First-principles data

Calculations on KAlS2 (space group Ama2) with r2SCAN yield a max. Γ phonon freq. (computed cell) of 541.2 cm⁻¹.
With PBEsol, we obtain for ordered Mg₀.₅Zn₀.₅Ga₃ (space group #123) a minimum optical phonon frequency ω_min at the Γ point (imaginary modes negative) of 34.71 cm⁻¹.
With PBEsol, we obtain for Ca₂PI (space group #166) an E_f of -1.51 eV atom⁻¹.
Calculations on TaWSi₂As₂ (space group #99) with HSE06 yield a calculated bandgap of 0.00 eV.
With r2SCAN, we obtain for CaNiPb (space group #129) (remark: without LO-TO splitting) a highest Γ-point phonon frequency of 178 cm⁻¹.
With HSE12+SOC, we obtain for TaNi2B2 (space group I4/mmm) a D(E) averaged from about 0.2 eV below to about 0.2 eV above E_F of 0.334 states/eV per atom.
With r2SCAN, we obtain for C11b FeAl₂ an elastic stiffness coefficient c44 of 191.0 GPa, a max. Γ phonon freq. (computed cell) of 486.3 cm⁻¹, a VRH Poisson's ratio of 0.183, an isotropic aggregate V_P of 8.358 km/s, a shear sound speed (polycrystalline) of 5.207 km/s and a Debye temperature from elastic constants of 737.7 K.
With r2SCAN, we obtain for Rb2BiSbO4 (space group C2) (+3% uniaxial strain along [100], other dimensions held) a calculated min. direct gap of 2.378 eV.
Calculations on scandium monoselenide (space group #187) with r2SCAN yield a volume per atom of 20.7 A^3/atom. In experiments on ScSe (Fm-3m), the volume is 20.09 Å³/atom (diffraction).
Calculations on ZrReS₂Te₂ (space group #156) with r²SCAN+rVV10 yield a volume per atom of 23.9 A^3/atom.
With HSE06, we obtain for calcium zinc oxysulfide (space group #186) (+1.5% [112̄0] uniaxial strain, lateral dimensions fixed) a calculated min. direct gap of 3.964 eV. As measured, unstrained CaZnOS (P63mc) has a band gap of 4.27 eV (powder, diffuse reflectance).
Calculations on ordered Hg₀.₇₅Zn₀.₂₅S₀.₂₅Te₀.₇₅ (space group #160) with Stillinger-Weber (force field) yield a bulk modulus K of 49 GPa.
Calculations on Mg₂Ag₆B (space group #225) with LDA yield a minimum optical phonon frequency ω_min at the Γ point (imaginary modes negative) of 66.30 cm⁻¹.
With PBEsol, we obtain for Ti₁₀CdIn (space group #12) (-3% [100] uniaxial strain, lateral dimensions fixed) (remark: without LO-TO splitting) a highest Γ-point phonon frequency of 272 cm⁻¹.
Calculations on ordered Mg₀.₅Cd₀.₅SnO₃ (space group #146) with MACE-MPA-0 (machine-learned potential) yield a bulk modulus K of 160 GPa.
Calculations on SrNiLiGa (space group R3m) with MACE-MPA-0 (machine-learned potential) yield a volume per atom of 21.5 A^3/atom.
Calculations on Cs2NaInF6 (space group Fm-3m) with revPBE0 yield a volume per atom of 19.0 A^3/atom. Experimentally, Cs2NaInF6 (Fm-3m) has a volume of 17.65 Å³/atom (diffraction).
Calculations on InGa5P4As2 (space group P3m1) with PET-OMat-S (machine-learned potential) yield a shear modulus (VRH average) of 39.33 GPa, a Young's modulus (Voigt–Reuss–Hill average) of 98.17 GPa, an elastic stiffness coefficient c11 of 121.0 GPa, an elastic stiffness coefficient c12 of 37.04 GPa, an elastic stiffness coefficient c13 of 32.39 GPa and an elastic stiffness coefficient c33 of 139.2 GPa.
Calculations on delafossite YCuO₂ (space group #166) ((0001) in-plane biaxial strain of +0.8%) with PBEsol yield a strain energy E_s of 1.016 meV/atom and a mean in-plane normal stress in the tension-positive convention of 1.529 GPa.
Calculations on CoNi₂Zn₃ (space group #123) with r2SCAN yield a D(E) averaged from about 0.2 eV below to about 0.2 eV above E_F of 0.432 states/eV per atom.
Calculations on CsGeSbBr₆ (space group #149) with MACE-MPA-0 (machine-learned potential) yield an elastic stiffness coefficient c44 of 3.93 GPa, a VRH Poisson's ratio of 0.330, an isotropic aggregate V_P of 2.192 km/s, a shear sound speed (polycrystalline) of 1.104 km/s and a Debye temperature from elastic constants of 104.6 K.
Calculations on fluorite-type strontium chloride (space group #225) (-2.4% [110] uniaxial strain, lateral dimensions fixed) with HISS+SOC yield a calculated min. direct gap of 7.403 eV. In experiments on unstrained SrCl2 (Fm-3m), the band gap is 7.5 eV (Cl K and L2).
With PBEsol, we obtain for Ca₆Bi₃IBr₂ (space group #12) a calculated min. direct gap of 0.680 eV.
Calculations on PtAg₅ (space group #189) with PBEsol (remark: without LO-TO splitting) yield a highest Γ-point phonon frequency of 184 cm⁻¹.
Calculations on Sn₄AsI₂Br₃ (space group #12) with HSE06 yield a calculated bandgap of 0.80 eV.
Calculations on SrCdO₂ (space group #123) with WC yield an E_f of -1.78 eV atom⁻¹.
Calculations on Hf₂TiMnAl₃ (space group #183) with r2SCAN (remark: doubtful; without LO-TO splitting) yield a highest Γ-point phonon frequency of 476 cm⁻¹.
Calculations on CsAgS (space group #194) with HSE06 yield a calculated bandgap of 1.51 eV.
Calculations on YAlO₂S (space group #99) with HSE06 (remark: without LO-TO splitting) yield a highest Γ-point phonon frequency of 632 cm⁻¹.
With PBEsol, we obtain for MgIn2GeN4 (space group I-42m) (remark: without LO-TO splitting) a highest Γ-point phonon frequency of 677 cm⁻¹.
Calculations on GdCuMnGe2 (space group I-4m2) (-1.2% biaxial strain in the (100) plane) with MVS yield a net magnetization of 2.17 Bohr magnetons per atom.
With optB86b-vdW, we obtain for 1T-manganese diselenide (space group #164) (+2.25% (0001) biaxial strain, out-of-plane dimension fixed) a calculated bandgap of 0.00 eV.